Calculations on a (001)-oriented B27-TiB surface (9.1 Å thick layer) with LDA yield a calculated band gap E_g of 0.00 eV. Measurements on bulk TiB (Pnma) find a band gap of 0 eV (a metal, no gap).

With r2SCAN, we obtain for a neutral iridium-on-nickel antisite defect (next to 4 Ge and 2 Si) in IrNi3Ge2Si2 (I4mm) (32-atom host supercell, chemical potentials taken from the elemental phases) (remark: doubtful: it includes the strain energy of another functional's geometry) an E_form of -0.17 eV.

Calculations on a neutral tin-on-germanium antisite defect (site 3 of 3) in Sn2Si3Ge5 (Cm) (periodic cell with 30 atoms) with PBEsol yield an average nearest-neighbor outward relaxation at the defect site of 0.135 angstrom and a max. displacement of host atoms of 0.144 angstrom.

Calculations on a neutral oxygen vacancy (site 4 of 4) in Ti3Sr2BaO9 (P4/mmm) (periodic cell with 30 atoms) with PBEsol (remark: doubtful: the moment doesn't fit the electron count, so bands are partly filled on this k-mesh) yield a net μ_spin per cell of 1.011 μB and a maximum local spin moment of 0.165 μB.

Calculations on a (11-20)-oriented ZnHgTe2 surface (P3m1) (6.8 Å thick layer) with PBE yield a surface energy γ of 0.12 J/m².

Calculations on a (100)-oriented Ag2Mo3 surface (C2/m) (6.8 Å thick layer) with rev-vdW-DF2 yield a WF of 4.70 eV.

With HSE06@PBE, we obtain for a (100)-oriented HfSiO4 surface (Pmn21) (7.5 Å thick layer) a CBM depth below vacuum of 2.27 eV.

Calculations on a nanosheet of 3R-MoTe2 (1 ML) with LDA yield a CBM depth below vacuum of 3.91 eV. Measurements on MoTe2 (P63/mmc) find an electron affinity of 4.14 eV (film, 5.6 nm, UPS valence edge combined with the Tauc gap).

With PBE, we obtain for a (11-20)-oriented GaScO3 surface (R3c) (5.2 Å thick layer) a CBM depth below vacuum of 3.81 eV.

Calculations on a nanosheet of 3R-MoSe2 (layer count 2) with PBE+D3(BJ) yield a reciprocal of the direction-averaged inverse hole effective mass of 1.318 mₑ.

With rev-vdW-DF2, we obtain for a neutral Se vacancy (site 3 of 3) in W2Se3Te (P3m1) (24-atom cell) an average nearest-neighbor outward relaxation at the defect site of -0.119 angstrom and a max. displacement of host atoms of 0.147 angstrom.

With PBE, we obtain for In6AlGaSe8 (P-42m) (remark: doubtful: it includes the strain energy of another functional's geometry) a formation enthalpy of -0.50 eV/atom.

With SevenNet-0+D3(BJ) (machine-learned potential), we obtain for a neutral interstitial lithium atom in Bi2Te3 (R-3m) (in-plane strain: +1% biaxial, plane: (0001), cell size: 35 atoms, μ_Bi at the Bi-rich limit) an E_form of -1.22 eV.

With PBE0+D3(BJ)-ATM, we obtain for 6H-SiC (P63mc) a calculated largest E_g near the Fermi energy of 3.634 eV and a calculated highest occupied to lowest unoccupied eigenvalue gap of 3.634 eV. Measurements on it find a band gap of 3.0 eV (6H, 298 K).

Calculations on an aluminum atom occupying a germanium lattice site in GeSiO4 (P21212) (1/4 substitution) with MACE-MPA-0 (machine-learned potential) yield an energy of substitution of -2.62 eV.

With PBEsol, we obtain for NbTiGe2 (Cmmm) a formation enthalpy of -0.42 eV/atom.

With r2SCAN, we obtain for Cu3MnNi4 (I4/mmm) (remark: doubtful) a DOS near E_F (about ±0.4 eV) of 0.771 states/eV per atom and a spin polarization ratio near the Fermi energy of -46.00 %.

Calculations on NbHfS4 (P-3m1) with r²SCAN+D3(BJ) yield a formation enthalpy of -1.54 eV/atom.

Calculations on a (001)-oriented film of KI (about 10 Å thick, with rubidium in place of the outermost potassium) with PBEsol yield an ionization energy of 5.46 eV.

With r2SCAN, we obtain for Ta3Ru5B2 (P4/mbm) a DOS near E_F (about ±0.4 eV) of 0.194 states/eV per atom.

With PBEsol, we obtain for a (0001)-oriented film of SnMg3 (~13 Å thick) a DOS near E_F (about ±0.2 eV) of 0.411 states/eV per atom.

With PBE0@PBE, we obtain for Ge2SSe (P21/m) a calculated band gap E_g of 2.01 eV. In the lab, Ge2SSe (alloy, Pnma) shows a band gap of 1.38 eV (polarised absorption and photoreflectance).

With r2SCAN, we obtain for a (100)-oriented Co5Ru surface (C2/m) (12.2 Å thick layer) (remark: doubtful: it includes the strain energy of another functional's geometry) a surface energy γ of 2.44 J/m².

With PBEsol, we obtain for C substituting for N in AlN (Fm-3m) (1 in 16) an energy of substitution of 4.63 eV.